Calculated properties

Within r2SCAN, YSnNbO6 (P21/c) is found to have an energy of formation of -2.88 eV/atom. Within HSE06, Hf3ZrO8 (P1) is found to have a calculated band gap of 5.78 eV. Zr6In4C3H2 (P3m1, #156) was studied in r2SCAN, where its elongation of the equilibrium shape equals 1, its flatness of the equilibrium shape equals 6.86, its share of the equilibrium shape on its main form of face equals 78 %, its mean surface energy of the equilibrium shape equals 0.46 J/m², its formation energy of a 5 nm particle equals -0.605 eV per atom and its sphericity of the equilibrium shape equals 0.53. Within r²SCAN+rVV10, BaRhPd7Bi24 (R3, #146) is found to have a density of 10.41 g/cm³, an energy above competing phases of 25 meV/atom, a cohesive energy of 3.25 eV/atom and a states at Fermi level of 0.57 per eV per atom. Within r2SCAN, La2OCl4 (P21/m) is found to have a shear modulus of 22 GPa and a Young's modulus of 56 GPa. The (100) surface of Ca2ZnSb2 (I-42d, #122) was studied in r²SCAN+rVV10, where its ionization energy equals 3.91 eV. K3AsTe3 (P2_13, #198) was studied in r²SCAN+rVV10, where its bulk modulus equals 13 GPa. Tb6NiBr10 (P-1, #2) was studied in r²SCAN+rVV10, where its energy of formation equals -1.81 eV/atom. Na2Sc2SnS6 (C2/m, #12) was studied in HSE06, where its calculated least direct gap equals 2.58 eV and its calculated band gap with spin-orbit coupling equals 2.14 eV. Within r²SCAN+rVV10, the (102) surface of herzenbergite (SnS) is found to have a surface energy of 0.31 J/m2. CaTa4O11 (P6322) was studied in r2SCAN, where its volume equals 12.9 Å³/atom. Measurements on it find a volume of 12.81 Å³/atom (diffraction). Within HSE06, Na3SiTe3 (P2_1/c, #14) is found to have a calculated least direct gap of 2.74 eV and a calculated band gap with spin-orbit coupling of 2.64 eV. YRhMoO6 (P-31c, #163) was studied in r2SCAN, where its net moment equals 0.00 μB/atom. Within r2SCAN, Mg11Ga18S36 (P1, #1) is found to have a hole self-trapping energy of 1.02 eV and a depth of the self-trapped hole's level of 2.12 eV. RbCuZnTe2 (I-4m2, #119) was studied in HSE06, where its calculated band gap equals 1.93 eV. Within r2SCAN, Rb2UO4 (I4/mmm) is found to have a bulk modulus of 59 GPa. Sc5Pd4Pt5ZnSn4 (Imm2, #44) was studied in r2SCAN, where its energy of formation equals -0.95 eV/atom. Bi3B5O12 (Pnma, #62) was studied in HSE06+D3, where its calculated least direct gap equals 5.00 eV, its calculated band gap with spin-orbit coupling equals 4.37 eV, its density equals 6.28 g/cm³ and its energy above competing phases equals 18 meV/atom. SrTa2O6 (R32, #155) was studied in HSE06, where its volume equals 13.6 Å³/atom. As measured, SrTa2O6 (Pnma) has a volume of 13.12 Å³/atom (diffraction). Within r2SCAN, BiAuTe (P213) is found to have a net moment of 0.00 μB/atom. Within r2SCAN, the (100) surface of Cu2Te3 (Pmma, #51) is found to have a surface energy of 0.24 J/m2. Within r2SCAN, the (331) surface of Lu2Ni2O7 (Fd-3m, #227) (no spin) (remark: may be polar) is found to have a surface energy of 1.67 J/m2. RbF·H2O (C2/m, #12) was studied in r2SCAN, where its shear modulus equals 8 GPa and its Young's modulus equals 21 GPa. Within HSE06, Na12Nb4O15(O2) (Cm, #8) is found to have a net moment of 0.00 μB/atom.